DFT results

* AgCu3Ni2Sn2 in Amm2: PBE density of electronic states g(E) within roughly 0.2 eV on either side of the Fermi level 0.460 states/eV per atom
* ZnSn3O4 in #99: PBE+D3(BJ) hole effective mass (harmonic mean over directions) 0.917 mₑ
* Sc4YN5 in #139: PET-MAD-S 1.6+D3(BJ) (machine-learned potential) ΔEf -2.2 eV atom⁻¹
* chalcopyrite zinc tin diphosphide: MACE-MPA-0 (machine-learned potential) volume per atom 23 Å^3/atom
* ZrO2 (zirconium oxide) in #137, (110) biaxial strain, ε = +2%: PET-OMAD-S (machine-learned potential) volume per atom 11 Å^3/atom; vs observed: unstrained ZrO2 (P42/nmc): volume = 11.16 Å³/atom (diffraction)
* cubic barium metastannate, +3% biaxial strain in (111), no Poisson relaxation: rigid-ion Morse (force field) strain energy 27.09 meV per atom, avg. in-plane stress (+ = tension) 9.597 GPa
* Cu2PbO2 in #15: LDA (remark: doubtful) hole effective mass (harmonic mean over directions) 1.435 mₑ
* RuNiAl2 in #99, uniaxial strain ∥ [001]: +1.5%: PBE volume per atom 13 Å^3/atom
* ScPb2PS6 in Fm-3m, at 8 GPa: optB86b-vdW volume per atom 19 Å^3/atom
* TiTaSi2 in #187, +3.38% shear, axes [11-20] and [0001]: rev-vdW-DF2 density of electronic states g(E) within roughly 0.2 eV on either side of the Fermi level 0.449 states/eV per atom, mean Fermi velocity ⟨vF⟩ 6.195 10⁵ m/s, strain energy 6.347 meV per atom, σ_shear 3.867 GPa
* CdHgSeTe in #160: PBEsol unit-cell parameter a 4.466 Å, unit-cell edge length c 21.83 Å, theoretical density 6.863 g/cm3, average distance from each atom to its closest neighbor 2.697 Å
* TaVC2 in #123: optB86b-vdW stiffness matrix element C13 127.5 GPa, stiffness matrix element C33 696.4 GPa, stiffness matrix element C44 176.1 GPa
* CdI2-type platinum(IV) selenide, -2.25% biaxial strain in (0001), no Poisson relaxation: PBE+D3(BJ) average distance from each atom to its closest neighbor 2.503 Å, shortest Pt–neighbor distance in the first coordination shell 2.503 Å, longest Pt–neighbour distance in the first coordination sphere 2.503 Å
* GaAlO3 in #167: LDA calculated band gap 3.0 eV; vs observed: GaAlO3 (alloy, R-3c): band gap = 6.45 eV (film, XPS energy-loss onset)
* Pt8Ge3Si5 in Pm, -1% uniaxial strain along [100]: PBE calculated band gap 0.0 eV
* ScIn3B3 in R3m, +4.5% biaxial strain in the (0001) plane, other dimensions held: PBEsol density of electronic states g(E) within roughly 0.2 eV on either side of the Fermi level 0.415 states/eV per atom, strain energy 33.17 meV per atom, avg. in-plane stress (+ = tension) 5.379 GPa